## PbZn₄S₃Te₂ in I4/mmm, #139
HSE results
calculated band gap: 0.00 eV

## CuNCO in P2₁/m, #11, (001) biaxial strain, ε = +0.75%
GW (G₀W₀@HSE06) results
calculated band gap: 5.22 eV

## MnB₄ in Immm, #71, (001) biaxial strain, ε = +1.5%
PBEsol+DMFT results
calculated band gap: 0.00 eV

## Sr₂Au₃Ag₄ in Fmmm, #69, uniaxial [001] strain of +1.5%, laterally clamped
HSE results
calculated band gap: 0.00 eV

## GeTe2 in P21/c, on the lattice of SiTe2
DFT-LDA results
calculated band gap: 0.00 eV
lab value: GeTe2 (phase not stated): optical gap 0.81 eV (film, annealed at 160 °C, partly crystallised, Tauc plot)

## In₂Se₅ in Cc, #9, uniaxially strained by -3% along [100]
r2SCANh results
calculated band gap: 2.03 eV

## CoPd₂Zn in P4mm, #99, (001) biaxial strain, ε = +1.5%
GGA-PBEsol results
calculated band gap: 0.00 eV

## C24H16F4I2N2 in P-1
HSE06+D3(BJ) results
calculated band gap: 4.16 eV

## TaMo₂ in Fd3̄m, #227
HSEsol results
calculated band gap: 0.00 eV

## Zr₂I₅Br in Amm2, #38, same cell size and shape as Zr₂I₅Cl
HSE06+D3(BJ) results
remark: doubtful: a control may not isolate what it is meant to, or may not be quite as described
calculated band gap: 0.57 eV

## FeB-type ZrGe, at 4 GPa
OFR2 results
calculated band gap: 0.00 eV
lab value: ZrGe (Pnma) at ambient pressure: band gap 0 eV (metallic, no gap)

## Ca₂AlCrF₁₀ in P1̄, #2, at 6 GPa
SCAN0 results
calculated band gap: 7.50 eV

## La₂Cu₂ZnCd in P3̄m1, #164
HSE results
calculated band gap: 0.00 eV

## SiGe₄C₃ in I4̄2m, #121, (100) biaxial strain, ε = +3%
vdW-DF results
calculated band gap: 0.21 eV

## TiSn₃S₇Se in R3m, #160, uniaxially strained by +2% along [0001]
evGW@r2SCAN results
remark: doubtful: the k-points may have missed a band edge, or a crossing of bands
calculated band gap: 1.67 eV

## 1T-HfS₂, uniaxial [0001] strain of +2%, laterally clamped
TASK results
calculated band gap: 2.09 eV
lab value: unstrained HfS2 (1T octahedral layered, P-3m1): band gap 1.96 eV

## Ni9ZnSb2 in P4/mmm
r2SCAN+rVV10 results
calculated band gap: 0.00 eV

## orthorhombic CaZrO3 in Pnma
GW (G₀W₀@HSE06) results
calculated band gap: 6.35 eV

## Zr₂PtS₆ in P3̄1m, #162, (0001) biaxial strain, ε = -1%
HSE06+D3 results
calculated band gap: 2.02 eV

## Cd₃Mg₃S₂Se₄ in P3m1, #156
DFT-LDA results
calculated band gap: 1.21 eV

## La6FeCoC8 in P-1
HSE results
calculated band gap: 0.00 eV

## Ti6CuRhPt4 in Cmmm
HISS results
calculated band gap: 0.00 eV

## Ba₃Au₂P₄ in C2/m, #12
GGA-PBEsol results
calculated band gap: 0.00 eV

## Sn₂TiO₄ in P4₂/mbc, #135
B3LYP results
calculated band gap: 2.59 eV
lab value: band gap 1.5 eV (powder, surface photovoltage spectroscopy)